Simulation summary

ZrMo3S5Te3 (P3m1) | HSE06+D3(BJ) | density of states N(E) averaged over approximately EF ± 0.4 eV: 0.147 states/eV per atom | near-EF spin polarization: 15.51 % | polycrystalline shear modulus in the Voigt-Reuss-Hill approximation: 40.35 GPa | Young's modulus E in the Hill approximation: 100.9 GPa | C11: 172.5 GPa | C12: 72.90 GPa
SrScSb (I4/mmm) | r2SCAN (remark: without LO-TO splitting) | ω_max(Γ): 218 1/cm
ZrSn2Se4Te2 (P3m1), +0.75% (0001) biaxial strain | LDA | mean atomic volume: 26.4 Å3/atom
BaRh2GaAs (I4mm), -1% (100) biaxial strain | PBEsol+DMFT | maximum long-time d-shell magnetic moment in the paramagnetic phase: 0.041 Bohr magnetons | highest instantaneous on-site magnetic moment of the d electrons: 1.172 Bohr magnetons | quasiparticle mass enhancement: 1.066
IrPSe (Pmn2_1) | PET-OMat-S+D3(BJ) (machine-learned potential) | enthalpy of formation: -0.65 eV atom⁻¹
Be3ZnS3Se (P3m1) | r2SCAN (remark: without LO-TO splitting) | ω_max(Γ): 629 1/cm
GaAl2B2N5 (R3m), -1.5% biaxial strain in the (0001) plane | PBEsol | mean atomic volume: 8.6 Å3/atom
germanium disulphide (Fdd2), uniaxially strained by -0.8% along [010] | PBEsol | length of lattice vector a: 11.02 Å | b-axis length: 22.37 Å | unit-cell edge length c: 7.976 Å | mass density: 2.771 g/cm3 | mean distance to the closest neighbouring atom: 2.228 Å | shortest S–neighbor distance in the first coordination shell: 2.226 Å [lab value: GeS2 (Fdd2): a = 11.66, b = 22.34, c = 6.86 Å (diffraction, on the paper's own axes); unstrained GeS2 (orthorhombic, Fdd2): density = 2.94 g/cm³ (287 K)]
Hf2AlSi2 (Immm), +1.6% (010) biaxial strain | HSE03 | density of states N(E) averaged over approximately EF ± 0.2 eV: 0.369 states/eV per atom | strain energy: 7.058 meV atom⁻¹ | average in-plane stress (tensile positive): 3.999 GPa
Ba2SrSO6 (Fm-3m) | BLYP | calculated minimum direct energy gap: 3.641 eV
MgYZnGe2 (P3m1) | HSE06 | calculated band-gap energy: 0.00 eV
Ga3BP4 (R3m) | r2SCAN | enthalpy of formation: -0.33 eV atom⁻¹
Ta2Co (I4/mcm), -3% (001) biaxial strain, out-of-plane dimension fixed | HSE06 | calculated band-gap energy: 0.00 eV [lab value: unstrained Ta2Co (C16, I4/mcm): band gap = 0 eV (a metal, no gap)]
MgZn4STe4 (I-4) | PBEsol (remark: without LO-TO splitting) | ω_max(Γ): 284 1/cm
HgGa4P4S (R3m) | PBEsol | compression modulus: 80 GPa
InGa4Sb2P3 (Cm) | GAM (remark: doubtful: the gap is so narrow that the bands may be inverted) | me*: 0.04 m_e
CsNaLiTaS4 (I-4), at 1 GPa | r2SCAN | length of lattice vector a: 6.984 Å | unit-cell edge length c: 8.803 Å | mass density: 3.651 g/cm3 | mean distance to the closest neighbouring atom: 2.518 Å | shortest S–neighbor distance in the first coordination shell: 2.275 Å | longest S–neighbour distance in the first coordination sphere: 2.533 Å
Ga3AlP2N2 (Pm) | HSE06 | mass density: 4.438 g/cm3 | mean distance to the closest neighbouring atom: 2.047 Å | length of lattice vector a: 5.719 Å | b-axis length: 3.511 Å | unit-cell edge length c: 6.078 Å | interaxial angle β in the conventional cell: 90.45 degrees
Rb2AuH5 (I4mm), +2.4% biaxial strain in the (001) plane | HISS+SOC | calculated band-gap energy: 2.94 eV
MgCdZn2S4 (I-42m) | PBEsol | εs: 8.6
CdSnGeO4 (Pmc21) | PBEsol (remark: without LO-TO splitting) | ω_max(Γ): 613 1/cm
AgNi3AuSn (R3m) | HSE06 (remark: doubtful: the cell and its end members may not have kept one structure) | E_mix (ref. AgNi4Sn and AgAu4Sn, both F-43m): 25.64 meV atom⁻¹
TiMoCN (P4mm) | HSE06 | mean atomic volume: 9.8 Å3/atom
TiMoSiC3 (P3m1) | PET-OMat-S (machine-learned potential) (remark: without LO-TO splitting) | ω_max(Γ): 766 1/cm